Simulation summary

Within r²SCAN, quasi-harmonic to first order, chromium dinitride (space group P63/mmc) is found to have an α_V/3 at 300 K (r2SCAN) of 3.7 10⁻⁶/K, a linear thermal expansivity α averaged from 300 K to 1000 K using the r2SCAN meta-GGA of 5.6 10⁻⁶/K, an average Grüneisen parameter at 300 K (r2SCAN) of 1.22 and a r2SCAN thermal pressure coefficient at 300 K of 3.49 MPa/K.
UMoC2 (space group Pnma) was studied in r²SCAN, quasi-harmonic to first order, where its α_V/3 at 300 K (r2SCAN) equals 5.5 10⁻⁶/K, its linear thermal expansivity α averaged from 300 K to 1000 K using the r2SCAN meta-GGA equals 6.5 10⁻⁶/K, its average Grüneisen parameter at 300 K (r2SCAN) equals 1.47 and its r2SCAN thermal pressure coefficient at 300 K equals 3.86 MPa/K. In the lab, it shows a linear thermal expansion coefficient of 8.6 10⁻⁶/K (neutron diffraction).
Within r²SCAN, quasi-harmonic to first order, Sc5O7 (space group C2/m) is found to have an α_V/3 at 300 K (r2SCAN) of 8.8 10⁻⁶/K, a linear thermal expansivity α averaged from 300 K to 1000 K using the r2SCAN meta-GGA of 10.5 10⁻⁶/K, an average Grüneisen parameter at 300 K (r2SCAN) of 1.68 and a r2SCAN thermal pressure coefficient at 300 K of 4.94 MPa/K.
Within r²SCAN, quasi-harmonic to first order, ZrTi3N4 (space group Cmmm) is found to have an α_V/3 at 300 K (r2SCAN) of 7.2 10⁻⁶/K, a linear thermal expansivity α averaged from 300 K to 1000 K using the r2SCAN meta-GGA of 8.65 10⁻⁶/K, an average Grüneisen parameter at 300 K (r2SCAN) of 1.88 and a r2SCAN thermal pressure coefficient at 300 K of 5.87 MPa/K.
Within r²SCAN, quasi-harmonic to first order, Sc2InAl2 (space group P4/mbm) is found to have an α_V/3 at 300 K (r2SCAN) of 12.7 10⁻⁶/K, a linear thermal expansivity α averaged from 300 K to 1000 K using the r2SCAN meta-GGA of 13.6 10⁻⁶/K, an average Grüneisen parameter at 300 K (r2SCAN) of 1.552 and a r2SCAN thermal pressure coefficient at 300 K of 2.89 MPa/K.
LiTaTeO6 (space group R3) was studied in r²SCAN, quasi-harmonic to first order, where its α_V/3 at 300 K (r2SCAN) equals 8.3 10⁻⁶/K, its linear thermal expansivity α averaged from 300 K to 1000 K using the r2SCAN meta-GGA equals 10.3 10⁻⁶/K, its average Grüneisen parameter at 300 K (r2SCAN) equals 1.09, its r2SCAN thermal pressure coefficient at 300 K equals 2.91 MPa/K, its r2SCAN a-axis CTE at 300 K equals 12.1 10⁻⁶/K and its linear thermal expansion coefficient along the b axis at 300 K (r2SCAN) equals 12.1 10⁻⁶/K.
LiBa2AlGe2 (space group Ibam) was studied in r²SCAN+rVV10, quasi-harmonic to first order, where its α_V/3 at 300 K (r2SCAN) equals 16.5 10⁻⁶/K, its linear thermal expansivity α averaged from 300 K to 1000 K using the r2SCAN meta-GGA equals 17.2 10⁻⁶/K, its average Grüneisen parameter at 300 K (r2SCAN) equals 1.17 and its r2SCAN thermal pressure coefficient at 300 K equals 1.70 MPa/K.
Within r²SCAN, quasi-harmonic to first order, strontium lutetium oxide (space group Pnma) is found to have an α_V/3 at 300 K (r2SCAN) of 9.5 10⁻⁶/K, a linear thermal expansivity α averaged from 300 K to 1000 K using the r2SCAN meta-GGA of 10.53 10⁻⁶/K, an average Grüneisen parameter at 300 K (r2SCAN) of 1.50 and a r2SCAN thermal pressure coefficient at 300 K of 3.73 MPa/K.
Sc2Al (space group P63/mmc) was studied in r²SCAN, quasi-harmonic to first order, where its α_V/3 at 300 K (r2SCAN) equals 10.7 10⁻⁶/K, its linear thermal expansivity α averaged from 300 K to 1000 K using the r2SCAN meta-GGA equals 11.3 10⁻⁶/K, its average Grüneisen parameter at 300 K (r2SCAN) equals 1.25 and its r2SCAN thermal pressure coefficient at 300 K equals 2.30 MPa/K.
Within r²SCAN, quasi-harmonic to first order, Ag3ZnF6 (space group P21/c) is found to have an α_V/3 at 300 K (r2SCAN) of 13.9 10⁻⁶/K, a linear thermal expansivity α averaged from 300 K to 1000 K using the r2SCAN meta-GGA of 15.1 10⁻⁶/K, an average Grüneisen parameter at 300 K (r2SCAN) of 1.02 and a r2SCAN thermal pressure coefficient at 300 K of 2.89 MPa/K.
Within r²SCAN, quasi-harmonic to first order, YCoNi (space group Imma) is found to have an α_V/3 at 300 K (r2SCAN) of 12.8 10⁻⁶/K, a linear thermal expansivity α averaged from 300 K to 1000 K using the r2SCAN meta-GGA of 13.4 10⁻⁶/K, an average Grüneisen parameter at 300 K (r2SCAN) of 1.58 and a r2SCAN thermal pressure coefficient at 300 K of 4.13 MPa/K.
spinel magnesium chromite was studied in r²SCAN, quasi-harmonic to first order, where its α_V/3 at 300 K (r2SCAN) equals 4.6 10⁻⁶/K, its linear thermal expansivity α averaged from 300 K to 1000 K using the r2SCAN meta-GGA equals 6.4 10⁻⁶/K, its average Grüneisen parameter at 300 K (r2SCAN) equals 0.90 and its r2SCAN thermal pressure coefficient at 300 K equals 2.55 MPa/K. In experiments on it, the linear thermal expansion coefficient is 7.16 10⁻⁶/K (298 to 773 K).
Within r²SCAN, quasi-harmonic to first order, Al4SiC4 (space group P63mc) is found to have an α_V/3 at 300 K (r2SCAN) of 4.7 10⁻⁶/K, a linear thermal expansivity α averaged from 300 K to 1000 K using the r2SCAN meta-GGA of 6.7 10⁻⁶/K, an average Grüneisen parameter at 300 K (r2SCAN) of 1.05 and a r2SCAN thermal pressure coefficient at 300 K of 2.47 MPa/K. Experiment gives it a linear thermal expansion coefficient of 7.16 10⁻⁶/K (polycrystal, 295 to 1473 K).
Within r²SCAN, quasi-harmonic to first order, 3C-silicon carbide (space group F-43m) is found to have an α_V/3 at 300 K (r2SCAN) of 2.5 10⁻⁶/K, a linear thermal expansivity α averaged from 300 K to 1000 K using the r2SCAN meta-GGA of 4.3 10⁻⁶/K, an average Grüneisen parameter at 300 K (r2SCAN) of 0.767 and a r2SCAN thermal pressure coefficient at 300 K of 1.64 MPa/K. In the lab, it shows a linear thermal expansion coefficient of 4.5 10⁻⁶/K (β). In the lab, SiC (phase not stated) shows a Grüneisen parameter of 0.76 (high-temperature value, thermal expansion).
Sr5Sn2As6 (space group Pbam) was studied in r²SCAN+rVV10, quasi-harmonic to first order, where its α_V/3 at 300 K (r2SCAN) equals 13.3 10⁻⁶/K, its linear thermal expansivity α averaged from 300 K to 1000 K using the r2SCAN meta-GGA equals 13.7 10⁻⁶/K, its average Grüneisen parameter at 300 K (r2SCAN) equals 1.28 and its r2SCAN thermal pressure coefficient at 300 K equals 1.78 MPa/K.
Within r²SCAN, quasi-harmonic to first order, delta-titanium nitride is found to have an α_V/3 at 300 K (r2SCAN) of 7.0 10⁻⁶/K, a linear thermal expansivity α averaged from 300 K to 1000 K using the r2SCAN meta-GGA of 8.63 10⁻⁶/K, an average Grüneisen parameter at 300 K (r2SCAN) of 1.85 and a r2SCAN thermal pressure coefficient at 300 K of 6.02 MPa/K. Experimentally, TiN (Fm-3m) has a linear thermal expansion coefficient of 9.4 10⁻⁶/K (mean coefficient).